Computed values

Q: What does HSE give for Ba3Lu4O9 (#155)?
A: The calculated E_gap is 4.70 eV.
Experiment gives Ba3Lu4O9 (R3) a band gap of 5.64 eV (powder, diffuse reflectance).

Q: What does r²SCAN give for Fe6GeTc (#65)?
A: The density of states at the Fermi level is 0.714 per eV per atom.

Q: What does an optimally tuned hybrid with spin-orbit coupling give for Cu2MgSiTe4 (#121)?
A: The calculated E_gap is 1.66 eV.

Task: estimate the r²SCAN result for CaCu2Ga2 (#129).
Answer: calculated E_gap 0.00 eV